Computed values

Within r2SCAN, zinc orthovanadate [R-3m, No. 166] is found to have a volume of 11.0 Å³ per atom. Within r2SCAN+rVV10, intermetallic La₂Ni₂Sn [P4/mbm, No. 127] is found to have a volume of 22.1 Å³ per atom. strontium calcium hafnium oxide (SrCa₅HfO₈) [Immm, No. 71] was studied in MACE-MPA-0 (machine-learned potential), where its volume equals 15.3 Å³ per atom. Within r2SCAN, AsIRa₂ [R-3m, No. 166] is found to have a volume of 46.2 Å³ per atom. NiTeS2 [R-3m] was studied in PBEsol, where its volume equals 19.1 Å³ per atom. AsKMgO₄ [C2, No. 5] was studied in HSE06, where its volume equals 17.8 Å³ per atom. Within r2SCAN, Pb₄Se₃Sr₂Te₃ [C2/m, No. 12] is found to have a volume of 33.0 Å³ per atom. intermetallic Hf₄Ni₇PdSn₄ [P-43m, No. 215] was studied in r2SCAN, where its volume equals 15.4 Å³ per atom. intermetallic Ag₂Zn₂InGa [Pm, No. 6] was studied in LDA, where its volume equals 16.5 Å³ per atom. Na9TaV2Te12 [P3m1] was studied in PBEsol, where its volume equals 29.8 Å³ per atom. Within PBEsol, Sc4Hf3TiIr6 [Cm] is found to have a volume of 18.3 Å³ per atom. Within AM05, Rh3InGaS2 [R-3m] is found to have a volume of 16.5 Å³ per atom. As measured, HoMn2Si2 (I4/mmm) has a volume of 15.93 Å³/atom (diffraction). holmium manganese silicide (HoMn₂Si₂) [I4/mmm, No. 139] was studied in SCAN+rVV10, where its volume equals 15.3 Å³ per atom. Within r2SCAN, intermetallic Fe₇Ga₃ [C2/m, No. 12] is found to have a volume of 12.3 Å³ per atom. Pt4NiPd3Ge4 [I-42m] was studied in r2SCAN, where its volume equals 15.1 Å³ per atom. As measured, IrSn4 (I41/acd) has a volume of 22.66 Å³/atom (diffraction). Within PET-OMAD-S (machine-learned potential), IrSn4 [P4/nbm] is found to have a volume of 22.6 Å³ per atom. SbSe₂ [C2/m, No. 12] was studied in r2SCAN+D3(BJ), where its volume equals 27.4 Å³ per atom. Within r2SCAN+D4, lithium tetraselenophosphate [I-42m, No. 121] is found to have a volume of 22.6 Å³ per atom. Within PBEsol, rubidium sodium gold antimonide (Rb₃NaAu₂Sb₂) [Pm, No. 6] is found to have a volume of 33.7 Å³ per atom. Rb2ZrBr6 [Fm-3m] was studied in MS1, where its volume equals 36.6 Å³ per atom. Within rVV10, TaSn2PtSe8 [Pm] is found to have a volume of 25.7 Å³ per atom. Within r2SCAN, magnesium ruthenium palladium germanide (Mg₃RuPd₂Ge₃) [P-62m, No. 189] is found to have a volume of 16.1 Å³ per atom. Na₂O₄PTl [I-42m, No. 121] was studied in PBEsol, where its volume equals 14.5 Å³ per atom. Within PET-OMat-S (machine-learned potential), Y4Hf2As5P [Cm] is found to have a volume of 22.5 Å³ per atom. RhRu3Ni2 [Pm] was studied in SevenNet-0 (machine-learned potential), where its volume equals 13.1 Å³ per atom. Within r2SCAN+rVV10, H₃HgP [P2₁/m, No. 11] is found to have a volume of 17.3 Å³ per atom. Within HSE06, potassium copper hafnium sulfide (KCuHfS₃) [Cmcm, No. 63] is found to have a volume of 21.5 Å³ per atom. cesium rubidium fluoride (CsRb₄F₅) [C2/m, No. 12] was studied in HSE06, where its volume equals 24.0 Å³ per atom. Within PET-MAD-S 1.6 (machine-learned potential), BaSr2Cd6N6 [P-31m] is found to have a volume of 17.1 Å³ per atom. Within HISS, intermetallic CaPd₄Ga₆ [P-6m2, No. 187] is found to have a volume of 17.0 Å³ per atom. As measured, BRbS2 (R-3c) has a volume of 26.48 Å³/atom (diffraction). Within r2SCAN, BRbS₂ [R-3c, No. 167] is found to have a volume of 27.6 Å³ per atom. Mo₂Se₇TeTi₂ [Pm, No. 6] was studied in rev-vdW-DF2, where its volume equals 21.4 Å³ per atom.